First-principles data

Compound, Space group, Case, Theory, Remark, Result, experiment
CaPt6B2, P6/mmm, -, LDA, -, calculated band gap 0.00 eV, -
HfTiCu4In2, P4/mmm, -, HSEsol, without LO-TO splitting, highest optical phonon frequency at Γ 242 1/cm, -
CaPbF6, Fm-3m, at 2 GPa, HISS, "doubtful: the k-points may have missed a band edge, or a crossing of bands", calculated band gap 7.27 eV, -
B2 RuAl, Pm-3m, "uniaxial [001] strain of -3.6%, laterally clamped", rev-vdW-DF2, -, "bulk resistivity × MFP, basal plane 5.667 10⁻¹⁶ Ω m²; (ρλ)_c 5.080 10⁻¹⁶ Ω m²; total energy per atom referenced to zero strain 19.61 meV per atom; uniaxial stress (tension positive) -13.62 GPa", -
BaFeO3, Pm-3m, -1.5% biaxial strain in the (001) plane, r²SCAN, -, lowest zone-centre optic mode frequency (negative when imaginary) -121.6 1/cm, -
TiCu4Al, F-43m, -, LDA, -, V/N 12.5 Å^3/atom, -
Y3ScAl4Ge4, Cm, -, r²SCAN, -, DOS near EF (about ±0.4 eV) 0.288 states/eV per atom; largest normal-mode wavenumber at the simulation cell's Brillouin-zone center 322.1 1/cm; ΔH_mix relative to ScAlGe (Cmcm) and YAlGe (Cmcm) 10.57 meV per atom, -
Ba2LiAuAs2, P-6m2, -, r2SCAN+rVV10, -, V/N 26.9 Å^3/atom, -
Sc4TiO8, C2/m, -, DD-r2SCANH, -, calculated band gap 5.23 eV, -
ordered Ga0.2Al0.8P, I-4, -0.8% biaxial strain parallel to (001), r²SCAN, -, calculated band gap 1.85 eV, -
YSc2AlN4, R-3m, at 9 GPa, HLE17, -, calculated band gap 0.61 eV, -
MgTi2O4, Fd-3m, +3% biaxial strain in the (110) plane, r²SCAN, -, volumetric mass density 3.932 g/cc; average nearest-neighbor distance ⟨dNN⟩ 2.003 Å; distance from oxygen to the closest atom in its first coordination shell 1.976 Å; distance from O to its farthest first-shell neighbor 2.077 Å; strain perpendicular to the (110) plane -3.017 %, "unstrained MgTi2O4 (spinel, Fd-3m): density 4.05 g/cm³ (pycnometry)"
Cu2ZrTe3, C2/m, at 2 GPa, MACE-MPA-0 (machine-learned potential), -, lowest zone-centre optic mode frequency (negative when imaginary) 41.88 1/cm, -
FeAu3, Pmmn, fixed TaAu3 cell, HSE, -, DOS near EF (about ±0.2 eV) 0.252 states/eV per atom; spin polarization near the Fermi level -20.04 %; maximum site-projected spin moment 3.634 μ_B, "unstrained FeAu3 (alloy, Fm-3m): ordered moment 3 μB (for Fe, SQUID magnetometry)"
BaAgO2, P4/mmm, -, HSEsol, -, calculated band gap 0.00 eV, -
RuB2, Pmmn, +1% biaxial strain parallel to (100), GGA-PBEsol, -, V/N 9.0 Å^3/atom, unstrained RuB2 (Pmmn): volume 8.97 Å³/atom (diffraction)
In2GeBi2, C2/m, -, mBEEF, doubtful, DOS near EF (about ±0.2 eV) 0.351 states/eV per atom, -
Cu2MnZrTe4, Fmm2, -, r²SCAN, -, magnetization M 0.00 Bohr magnetons per atom, -
Li2MgHgF6, R3, -, GGA-PBEsol, without LO-TO splitting, highest optical phonon frequency at Γ 436 1/cm, -
VMo3, Fm-3m, -, RPA@r2SCAN, -, formation enthalpy -0.10 eV per atom, -
half-Heusler CuMgBi, F-43m, at 3 GPa, SG4, -, DOS near EF (about ±0.2 eV) 0.186 states/eV per atom; average Fermi velocity 7.959 10⁵ m/s, -
RuCu3, I4/mmm, -, LDA, -, calculated band gap 0.00 eV, -
Al3B2N5, R3m, -, HSE, -, calculated band gap 4.34 eV, -
SnBi2Se2Te2, R3m, +1.6% biaxial strain in the (0001) plane, r2SCAN+rVV10, -, lowest zone-centre optic mode frequency (negative when imaginary) 29.57 1/cm, -
InGa2BAs4, R3m, -, HSE, -, formation enthalpy -0.13 eV per atom, -
Nb3VNi8, Immm, -, GGA-PBEsol, doubtful: it relaxed to a cell whose proportions differ from the given one's by over 8%, V/N 12.4 Å^3/atom, -
Sn3GeSi6, R3m, -, GGA-PBEsol, -, V/N 24.3 Å^3/atom, -
Sn2Si3C4Ge, I-4m2, -, HSE, -, DOS near EF (about ±0.2 eV) 0.076 states/eV per atom, -
Nb2Pd, P4/nmm, fixed V2Pd cell, vdW-DF-cx, -, DOS near EF (about ±0.2 eV) 0.708 states/eV per atom, -
Ca4PtPd, C2/m, -, HISS, -, calculated band gap 0.00 eV, -
η-Mn3N2, I4/mmm, -2.4% uniaxial strain along [001], PBEsol+DMFT, -, max. long-lived d moment (PM state) 4.142 μ_B; maximum equal-time d-shell moment 4.256 μ_B, -
AgAlSn, F-43m, fixed PtAlSn cell, r2SCAN+rVV10, -, DOS near EF (about ±0.2 eV) 0.259 states/eV per atom; average Fermi velocity 11.14 10⁵ m/s; unscreened plasma energy averaged over polarisation directions 6.689 eV; ρ0λ averaged over transport directions 13.08 10⁻¹⁶ Ω m², -